According to r2SCAN+rVV10, AlBi₂Cs₃ in No. 61 has a volume of 46 Å³/atom.
At the DD-RSH-CAM with spin-orbit coupling level, HgSiN2 in I-42d shows a calculated excess of the least direct gap over the band gap by DD-RSH-CAM of 0.74 eV.
According to r²SCAN, AlBe₂CTa₃ in No. 227 has a magnetic moment of 0.0 μB/atom.
According to Meep, on r2SCAN with the gap of HSE06, Bi₂CaO₄ in No. 12 has a wire-grid extinction ratio at 193 nm of 50.1 dB and a wire-grid transmittance at 193 nm of 27 %.
According to r²SCAN, LiBC in R3m has a magnetic moment of 0.0 μB/atom.
At the r²SCAN level, MnNiSn in No. 216 shows a volume of 17 Å³/atom.
At the HSE06+D3 level, P₂SnSr in No. 122 shows a formation energy of -0.6 eV/atom.
According to r2SCAN+rVV10, the (1 0 0) surface plane of Fe₂SnTa₂Te in No. 115 (treated as non-magnetic) (remark: may be polar) has a surface energy of 2.5 J/m2.
According to r²SCAN, Au₂K₂Na in No. 136 has a volume of 31 Å³/atom.
At the r2SCAN+rVV10 level, Li₂MgSe₄Sn in No. 119 shows a formation energy of -1.0 eV/atom.
At the PBEsol level, Zr5CoSb3 in P63/mcm shows a density of 8.11 g/cm³, an energy above competing phases of 5 meV/atom and a states at Fermi level of 0.87 per eV per atom.
At the r²SCAN level, Ca₃O₄Y in No. 12 shows a volume of 14 Å³/atom.
At the r²SCAN level, TaCo4Ga3 in P4/mmm shows a magnetic moment of 0.0 μB/atom.
At the r2SCANh level, HfOZr in No. 65 shows a formation energy of -1.9 eV/atom.
At the r²SCAN level, Al₄F₂₄KNa₁₁ in No. 1 shows a bulk modulus of 57 GPa.
At the r²SCAN level, the (112̄1) surface plane of Ti₂Zr in No. 191 shows a work function of 3.4 eV.
At the r2SCAN+DMFT at 600 K with no U on the anions and a fixed double counting level, lithium iron arsenide in No. 119 (double counting: fixed, bands: r2scan, kelvin: 600, wavelength: 5000) shows a paramagnet's gap in DMFT's optics of 0.0 eV, a reflectance at 5000 nm by DMFT of 78 %, an absorption coefficient at 5000 nm by DMFT of 20.3 per μm, a weight of the conductivity under 0.5 eV by DMFT, as a share of the bands' of 47 %, a solar absorptance of a flat surface by DMFT of 51 % and a daylight transmittance of a metal's 10 nm film by DMFT of 48 %.
At the r²SCAN level, MnS₂Ti in No. 187 shows a formation energy of -1.2 eV/atom.
According to r²SCAN, Ga₄OSe₅ in No. 1 has a magnetic moment of 0.0 μB/atom.
At the r²SCAN level, the (1 1 0) surface plane of LaLi₃Nb₂O₁₂Ti₂ in No. 201 shows a surface energy of 1.3 J/m2.
At the r²SCAN level, LiO₄RhTi in No. 74 shows a bulk modulus of 128 GPa.
According to r2SCAN+rVV10, HgSe2 in Pa-3 has a calculated band gap of 0.0 eV.
At the Boltzmann equation in r2SCAN level, BaBr₃Na in No. 62 (temperature: 300) shows a mean lattice thermal conductivity in r2SCAN at 300 K of 0.42 W/(m K), a lattice thermal conductivity in its worst direction at 300 K by the Boltzmann equation in r2SCAN of 0.36 W/(m K), a ratio of the best direction's lattice thermal conductivity to the worst's at 300 K by the Boltzmann equation in r2SCAN of 1.37, a mean width of the phonons, as a share of their frequency, at 300 K by the Boltzmann equation in r2SCAN of 7.30 % and a share of the lattice thermal conductivity that is tunnelling between modes at 300 K by the Boltzmann equation in r2SCAN of 40.00 %.
According to r2SCAN's bands fitted to HSE06's (with spin-orbit coupling), In₄S₃ in No. 58 (temperature: 600, bands: hse06, carriers: holes, doping: 19) has a band gap of the bands used, in HSE06 with spin-orbit coupling of 1.13 eV.
According to r²SCAN, GeTeZr in No. 129 has a magnetic moment of 0.0 μB/atom.
According to Boltzmann equation in r2SCAN, As₇GeSi₈ in No. 10 (temperature: 300) has a mean lattice thermal conductivity at 300 K by the Boltzmann equation in r2SCAN of 23.76 W/(m K), a lattice thermal conductivity in r2SCAN at 300 K in the worst direction of 2.68 W/(m K), a ratio of the lattice thermal conductivity in r2SCAN at 300 K in the best direction to that in the worst of 18.4, a mean width of the phonons, as a share of their frequency, in r2SCAN at 300 K of 0.4 % and a share of the lattice thermal conductivity that is tunnelling between modes at 300 K by the Boltzmann equation in r2SCAN of 0.47 %.
According to r²SCAN, anatase-type SnO2 in I41/amd has an electronic permittivity by r2SCAN of 3.77. As measured, SnO2 (P42/mnm) has an electronic permittivity of 4.1 (approximate value).
According to HSE06, Bi₂Te₃·4H₂O in No. 8 has a calculated least direct gap of 1.70 eV.
At the r2SCAN+U level, Cr₁₆O₂₃ in No. 5 shows a magnetic moment of 0.0 μB/atom.
According to r²SCAN, hafnium(IV) silicate in No. 141 (temperature: 300) has a lattice thermal conductivity along c at 300 K by the Boltzmann equation in r2SCAN of 22.16 W/(m K) and a ratio of the lattice thermal conductivity to the linear expansion at 300 K in r2SCAN of 7.23 MW/m. Experimentally, it has a thermal conductivity of 13.3 W/(m K) (polycrystal, 97.6% dense, 303 K, laser flash and hot disk).
According to r2SCANh, AgLaO₆Ti₂ in No. 65 (remark: without LO-TO splitting) has a highest zone-center phonon of 839 cm-1.
At the r²SCAN level, the (1 0 2) surface plane of AlGa₃N₄ in No. 121 shows a surface energy of 2.1 J/m2.